Simulation summary

LDA (VWN) gives In$_{2}$Cu$_{2}$Co [P3m1, no. 156] (at 16 GPa) a calculated electronic band gap of 0.00 eV.
r²SCAN+SOC predicts that Al3InSe4 [Pm-3m] has a calculated electronic band gap of 0.00 eV.
PBEsol gives Zr3VP4 [P3m1] a calculated electronic band gap of 0.00 eV.
B3PW91 gives GaBPSb [I2$_{1}$2$_{1}$2$_{1}$, no. 24] a calculated electronic band gap of 1.15 eV.
B3PW91 gives Al$_{3}$PAsSb [C222, no. 21] (-2% uniaxial strain along [010]) a calculated electronic band gap of 2.01 eV.
RS-DDH predicts that MgSr$_{2}$B$_{2}$S$_{6}$ [C2/m, no. 12] has a calculated electronic band gap of 3.07 eV.
HSE06 gives Al$_{3}$Pd$_{2}$Co [P4/mmm, no. 123] (remark: doubtful: it relaxed to a cell whose proportions differ from the given one's by over 8%) a calculated electronic band gap of 0.00 eV.
SOGGA11-X gives InLiTe$_{2}$ [P$\bar{3}$m1, no. 164] (+1.5% uniaxial strain along [11-20]) a calculated electronic band gap of 2.22 eV. Experiment gives unstrained InLiTe2 (tetragonal, I-42d) a band gap of 1.5 eV (direct).
HSE06 predicts that Au$_{2}$Cs$_{3}$I [P4/mmm, no. 123] has a calculated electronic band gap of 1.98 eV.
optB88-vdW gives Cu$_{6}$WTi$_{2}$ [P6/mmm, no. 191] a calculated electronic band gap of 0.00 eV.
HSE12 gives Ni$_{2}$BaP$_{2}$ [I4/mmm, no. 139] (+3.6% biaxial strain in the (001) plane, other dimensions held) (remark: doubtful: it relaxed to a cell whose proportions differ from the given one's by over 8%) a calculated electronic band gap of 0.00 eV. In the lab, unstrained Ni2BaP2 (122 type, I4/mmm) shows a band gap of 0 eV (a metal, no gap).
r²SCAN+SOC gives Ni$_{2}$LaP$_{2}$ [I4/mmm, no. 139] (at 6 GPa) a calculated electronic band gap of 0.00 eV. In experiments on Ni2LaP2 (I4/mmm) at ambient pressure, the band gap is 0 eV (a metal, no gap).